PBEsol run on hexagonal Hf₆MnAsP (P6̄, #174), without spin polarization finished: volume = 17.8 Å³ per atom
vdW-DF run on Pb2FeMoO6 (P4/mmm) finished: net magnetization = 0.35 Bohr magnetons per atom
PET-MAD-S 1.6 (machine-learned potential) run on zinc-blende BAs finished: enthalpy of formation = -0.10 eV/atom
MS0 run on Co2AlGa2 (P-3m1), on the lattice of Co2AlSi2 finished: D(E) averaged from about 0.2 eV below to about 0.2 eV above EF = 0.696 states/eV per atom
HSE06 run on double perovskite LiLa₂TaO₆, sheared by +1.2% between the [100] and [010] axes finished: ⟨dNN⟩ = 2.081 Å, shortest Ta nearest-neighbour distance = 1.976 Å, maximum first-shell bond length around tantalum = 1.993 Å
HSE06 run on cubic V₇Cu (Im3̄m, #229) (remark: without LO-TO splitting) finished: highest Γ-point phonon frequency = 316 1/cm
PET-OMAD-S (machine-learned potential) run on hexagonal LaPdIn (P6̄m2, #187) (remark: doubtful: it relaxed to a cell whose proportions differ from the given one's by over 8%) finished: enthalpy of formation = -0.72 eV/atom
LDA run on monoclinic Cs₃RhClF₅ (Cm, #8) (remark: doubtful) finished: effective mass of electrons = 3.92 m0
PBEsol run on trigonal Ag₂Cu₇ (P3̄1m, #162), at the lattice parameters of Ni₂Cu₇ finished: bulk modulus = 289 GPa
HISS run on monoclinic Sn₂MnSe₃S₃ (Cm, #8) finished: calculated E_gap = 0.00 eV
HSE06+D3 run on monoclinic C₁₃H₁₀N₄O₅ (C2, #5), +1.5% (010) biaxial strain finished: calculated minimum direct band gap = 3.094 eV, energy difference ΔE with respect to the unstrained lattice = 0.089 meV per atom, mean in-plane normal stress in the tension-positive convention = 0.463 GPa
LDA run on NpN (Fm-3m) finished: Debye characteristic temperature from elastic data = 329.6 K
PET-MAD-S 1.6 (machine-learned potential) run on tetragonal SrMg₂SnGe (I4mm, #107) finished: enthalpy of formation = -0.54 eV/atom
PBEsol run on cubic Cu₃Sb (Pm3̄m, #221) finished: D(E) averaged from about 0.2 eV below to about 0.2 eV above EF = 0.275 states/eV per atom, Fermi velocity averaged over the Fermi surface = 10.02 10⁵ m/s
MACE-MPA-0 (machine-learned potential) run on monoclinic Mn₆Ga₂Al (C2/m, #12) (remark: without LO-TO splitting) finished: highest Γ-point phonon frequency = 299 1/cm
PBEsol run on cubic ZnCoAl₄O₈ (F4̄3m, #216) (remark: without LO-TO splitting) finished: highest Γ-point phonon frequency = 752 1/cm
HSE06 run on orthorhombic RaAg₂SiS₄ (I222, #23) finished: effective mass of electrons = 0.27 m0
r²SCAN+rVV10 run on tetragonal B₂PAs (I4̄2d, #122) finished: reciprocal of the direction-averaged inverse hole effective mass = 0.248 m0
r2SCAN run on orthorhombic TlPbCl₃ (Pnma, #62), at the lattice parameters of TlPbBr₃ (remark: doubtful: a control may not isolate what it is meant to, or may not be quite as described) finished: reciprocal of the direction-averaged inverse hole effective mass = 1.155 m0
MACE-MPA-0 (machine-learned potential) run on orthorhombic Sr₂Pd₃Ag₄ (Fmmm, #69) finished: min. optical phonon freq. at Γ (imag. as negative) = 32.48 1/cm
SOGGA11 run on orthorhombic Ta₃ZnN (Cmcm, #63) (remark: doubtful: it includes the strain energy of another functional's geometry) finished: enthalpy of formation = -0.55 eV/atom
HSE06+D3 run on triclinic C₃H₅N₉ (P1̄, #2), +2% (001) biaxial strain finished: volume = 10.1 Å³ per atom; vs measured: unstrained C3H5N9 (P-1): volume = 9.92 Å³/atom (150 K, diffraction)
PET-OMAD-S (machine-learned potential) run on triclinic ordered NaInAs₀.₇₅P₀.₂₅ (P1, #1) finished: enthalpy of formation = -0.33 eV/atom
r2SCAN run on hexagonal NbNi₃ (P6₃/mmc, #194) finished: ρ_calc = 9.282 g/cc, ⟨dNN⟩ = 2.498 Å, unit-cell edge length a = 5.091 Å, c-axis lattice parameter = 4.288 Å, closest interatomic contact involving nickel = 2.482 Å